DFT results

Task: estimate the GGA-PBEsol result for Sr2BN2I in R-3m.
Answer: ε(0) 8.0

Task: estimate the r²SCAN result for NbW3C2N2 in Pmm2 (-1% biaxial strain in the (001) plane) (remark: doubtful).
Answer: energy difference ΔE with respect to the unstrained lattice 6.034 meV atom⁻¹

Task: estimate the GGA-PBEsol result for RbAlBr4 in P21/c.
Answer: V/N 30.6 Å^3/atom

Q: What does PBE0@PBE give for LiC in Immm?
A: The calculated VBM–CBM gap is 5.36 eV.

Q: What does PBE0@PBE give for ordered Cd0.5Zn0.5Te in P3m1 (uniaxial strain ε = -0.75% along [11-20])?
A: The calculated direct gap Eg,dir is 2.253 eV.

Task: estimate the HSE03 result for an atomically thin sheet of Zr2TiS6 (+2.4% in-plane uniaxial strain perpendicular to the shortest lattice vector).
Answer: calculated VBM–CBM gap 1.25 eV

Q: What does PET-OMat-S (machine-learned potential) give for VNbTaN3 in P-6?
A: The bulk modulus B0 is 277 GPa.

Q: What does GGA-PBEsol give for NbVNi6 in C2/m?
A: The lattice parameter a is 8.072 Å, the lattice parameter b is 3.536 Å, the c-axis lattice parameter is 7.066 Å, the ρ is 9.079 g cm⁻³, the mean nearest-neighbor separation is 2.473 Å and the lattice angle β of the conventional cell is 115.9 °.

Q: What does HSE give for ordered Hf0.25Ti0.75O2 in Cmmm ((001) in-plane biaxial strain of +1%)?
A: The calculated VBM–CBM gap is 3.51 eV.

Q: What does MACE-MPA-0 (machine-learned potential) give for Mo2CrN3 in P-3m1?
A: The V/N is 9.5 Å^3/atom.

Q: What does HSEsol give for Bi2Se3 in Pnma (-4.5% biaxial strain in the (010) plane, other dimensions held)?
A: The calculated direct gap Eg,dir is 1.071 eV.
Experiment gives unstrained Bi2Se3 (rhombohedral alpha, R-3m) a band gap of 0.35 eV.

Task: estimate the GGA-PBE result for Co2FeSi in Fm-3m.
Answer: magnetic moment per atom 1.40 Bohr magnetons per atom
In experiments on Co2FeSi (Fm-3m), the saturation moment per atom is 1.492 μB (L2_1 Heusler, 5 K, SQUID magnetometry).

Q: What does GGA-PBE give for high quartz (SiO2) (uniaxial strain ε = +0.5% along [0001])?
A: The energy difference ΔE with respect to the unstrained lattice is 0.110 meV atom⁻¹ and the uniaxial stress (+ tensile, − compressive) is 0.503 GPa.

Q: What does rev-vdW-DF2 give for MoSeTe in P-6m2 (+2% (0001) biaxial strain, out-of-plane dimension fixed)?
A: The energy difference ΔE with respect to the unstrained lattice is 9.764 meV atom⁻¹ and the average in-plane stress (tensile positive) is 3.427 GPa.

Task: estimate the r²SCAN result for ordered CdSe0.25Te0.75 in Pmm2 ((100) in-plane biaxial strain of -3%).
Answer: electron effective mass m* 0.09 m0

Q: What does SCAN give for NiPt7Ge4Si4 in Pm (remark: doubtful: it includes the strain energy of another functional's geometry)?
A: The formation energy per atom is -0.65 eV/atom.